Computed values

At the r²SCAN level, the (211) surface of spinel Co3Se4 (Fd-3m) shows a surface formation energy of 0.79 J/m2. According to the study of doping limits (r²SCAN+rVV10, against HSE06's band edges), In2SiSe (I-42d) has a p-type pinning level E_pin − E_VBM of 0.61 eV and an n-type doping limit below the conduction band minimum of -0.41 eV. According to HSE06, PuPS4 (P-1) has a calculated band-gap energy of 2.71 eV. According to HSE06, alpha-Mg2SiO4 has a magnetic moment per atom of 0.00 μB per atom. At the r²SCAN level, Ti5VC4 (C2/m) shows a D_calc of 4.79 g/cm^3 and a total density of states (TDOS) at E_F of 0.555 per eV per atom. According to r²SCAN, Pd4Cu3Si (I4/mmm) has an incompressibility of 182 GPa. At the r²SCAN level, Fe12CoGe3 (Pm-3m) shows a minimum swap energy ΔE_swap over pairs of unlike atoms of -0.42 eV. At the G₀W₀@r²SCAN level, AuSbSO2F6 (P21/c) shows an offset of the lowest direct bandgap above the fundamental bandgap in one-shot GW before excitonic corrections of 0.02 eV. According to HSE06, wurtzite-stannite Cu2ZnSiSe4 has an average volume per atom of 21.5 Å³/atom. According to r²SCAN, the (011) surface of ZnP2 (Imm2) has a surface formation energy of 0.50 J/m2. In the lab, MgGeO3 (R-3) shows a density of 4.97 g/cm³ (ilmenite). At the optB86b-vdW level, ilmenite-type MgGeO3 (R-3) shows a D_calc of 4.87 g/cm^3 and an E_compound − E_competing phases of -9 meV atom⁻¹. According to GW (G₀W₀@r²SCAN), Ca3SnSe4 (R-3m) (start: r²SCAN) has a calculated band-gap energy of 2.50 eV. According to r²SCAN, Ni2CuSi4 (R-3m) has a D_calc of 5.33 g/cm^3, an E_compound − E_competing phases of 260 meV atom⁻¹, an E_coh of 4.61 eV atom⁻¹ and a total density of states (TDOS) at E_F of 0.37 per eV per atom. According to r²SCAN, Y6Bi17RhO36 (P1) (no spin) has an average volume per atom of 17.2 Å³/atom. According to r²SCAN+rVV10, a V_Ge^{×} center in TlGeI3 (Pnma) has a change in total cell magnetization due to one vacancy of 0.00 μ_B. Experimentally, Ga2O3 (C2/m) has a volume of 10.44 Å³/atom (273 K, diffraction). According to r²SCAN, α-Ga2O3 has an average volume per atom of 9.7 Å³/atom.